First-principles data

BaCu2GeS4 (space group P3_121, No. 152), +0.8% equibiaxial strain in (0001); PBEsol; average volume per atom: 21.2 A^3/atom; vs observed: unstrained BaCu2GeS4 (P31): volume 21.65 Å³/atom (diffraction)